DFT results

hybrid DFT (HSE06) run on In2O3 [Pbcn] finished: computed band gap = 2.54 eV [measured: In2O3 (phase not stated): optical gap = 3.7 eV (direct)]
HSEsol run on orthorhombic WO3 [Pbcn] finished: computed band gap = 2.74 eV [measured: WO3 (phase not stated): band gap = 2.7 eV (indirect, approximate)]
hybrid DFT (HSE06) run on Cs9AsTe3 [P2/m] finished: computed band gap = 0.81 eV
hybrid DFT (HSE06) run on TlGeAsO6 [P321] finished: computed band gap = 2.33 eV
DD-r²SCANH with spin-orbit coupling run on Ge5Te2S8 [I-4] finished: computed band gap = 2.92 eV
DD-RSH-CAM with spin-orbit coupling run on InSe2 [C2/m] finished: computed band gap = 1.02 eV
DFT (r2SCAN) run on Y4SiTe4 [I4/m] finished: computed band gap = 0.00 eV
DFT (r2SCAN) run on TiTaB2 [Cmcm] finished: computed band gap = 0.00 eV
G0W0 with spin-orbit coupling run on TlSrHfSbO6 [F-43m] finished: computed band gap = 4.24 eV
DFT (r2SCAN) run on GdTi4C2O4 [Cmc21] finished: computed band gap = 0.00 eV
DFT (r2SCAN) run on Ag2WSe4 [I-42m] finished: computed band gap = 1.16 eV
DFT (r2SCAN) run on Co5Rh16Ge7 [P4/mmm] finished: computed band gap = 0.00 eV
hybrid DFT (HSE06) run on Cr3Ti2WO16 [P-1] finished: computed band gap = 2.97 eV
r²SCAN+D4 run on Pt2GaGeSe8 [C2/m] finished: computed band gap = 0.00 eV
DFT (r2SCAN) run on MgTi36InSi16N18 [Pm] finished: computed band gap = 0.00 eV
DFT (r2SCAN) run on SrB3C3 [Pm-3n] finished: computed band gap = 0.00 eV
hybrid DFT (HSE06) run on SnHPO3 [P-1] finished: computed band gap = 4.26 eV
hybrid DFT (HSE06) run on Hg2Mo3Br8 [P-1] finished: computed band gap = 2.78 eV
hybrid DFT (HSE06) run on CsZn4Ga5Te3Se3S6 [P1] finished: computed band gap = 3.00 eV
hybrid DFT (HSE06) run on Gd8V7O24 [P-1] finished: computed band gap = 1.66 eV
hybrid DFT (HSE06) run on Ag4In4(TeO4)(SO4)7 [Cm] finished: computed band gap = 3.58 eV
DFT (r2SCAN) run on Ni4RuBe4Te [P4/nmm] finished: computed band gap = 0.00 eV
hybrid DFT (HSE06) run on Lu2O2S [P-3m1] finished: computed band gap = 4.20 eV [measured: optical gap = 4.48 eV (at an unstated temperature, by diffuse reflectance, on a powder)]
r²SCAN+rVV10 run on TlNbO3 [P21/c] finished: computed band gap = 2.82 eV